With r2SCAN+D4, we obtain for kyanite (Al2SiO5) (uniaxially strained by -0.8% along [100]) a me* of 0.42 m₀.
Calculations on RbFeCl3 [Pm-3m] (-1.5% uniaxial strain along [001]) with LDA+U yield a largest local magnetic moment (spin contribution) of 3.586 μ_B. Experimentally, unstrained RbFeCl3 (P63/mmc) has an ordered moment of 2 μB (for Fe, 1.6 K, neutron powder diffraction).